Simulation summary

With GGA-PBE, we obtain for Ge₃SSeTe (Cm) (remark: without LO-TO splitting) a maximum zone-center phonon frequency (no LO-TO splitting) of 231 cm-1.
Calculations on ZnSiN2 (P-6m2) with PBE+D3(BJ) yield a DOS within ~0.2 eV of EF of 0.274 states/eV per atom and a Fermi-surface average of vF of 5.139 10⁵ m/s.
With PW91, we obtain for Li₂TaNbO₆ (R3) a harmonic mean of the directional hole effective masses of 2.207 m₀.
Measurements on unstrained InSb (F-43m) find a highest zone-centre phonon of 179.5 cm⁻¹ (300 K, THz-TDS and far-FTIR reflectivity). Calculations on zinc-blende indium antimonide (F4̄3m) (+2% uniaxial strain along [001], other dimensions held) with GGA-PBE (remark: without LO-TO splitting) yield a maximum zone-center phonon frequency (no LO-TO splitting) of 162 cm-1.
With GGA-PBEsol, we obtain for TaVO5 (P2/m) a heat of formation of -2.5 eV atom⁻¹.
Calculations on Hg₄TeSeS₂ (Cm) with r²SCAN yield a V/N of 29 Å3/atom.
Calculations on CdHg₂Te₃ (C222) with MACE-MPA-0 (machine-learned potential) yield a polycrystalline shear modulus in the Voigt-Reuss-Hill approximation of 13.56 GPa and a Young's modulus (Voigt–Reuss–Hill average) of 36.11 GPa.
Calculations on BaSc₂TiO₆ (R32) (at 2.5 GPa) with rigid-ion Morse (force field) yield a V/N of 13 Å3/atom.
In experiments on InN (P63mc), the volume is 15.39 Å³/atom (diffraction). Calculations on B1 indium nitride with r²SCAN yield a V/N of 13 Å3/atom.
Experiment gives CoGeO3 (C2/c) an ordered moment of 2.86 μB (single crystal, for Co, 3 K, single-crystal neutron diffraction). With r²SCAN, we obtain for monoclinic cobalt metagermanate (spins ferromagnetic) a highest spin moment of any atom of 2.703 μ_B.
Calculations on defect chalcopyrite cadmium gallium selenide (I4̄) (+2% biaxial strain in the (110) plane, other dimensions held) with r²SCAN yield a mean nearest-neighbour distance of 2.469 Å, a distance from cadmium to the closest atom in its first coordination shell of 2.676 Å and a longest Cd bond length in the first coordination shell of 2.689 Å.
With LDA, we obtain for ordered MoS₁.₅Se₀.₅ (P2/m) (remark: doubtful: it includes the strain energy of another functional's geometry) a total-energy difference E − E(ordered Pmm2) of -1.589 meV/atom.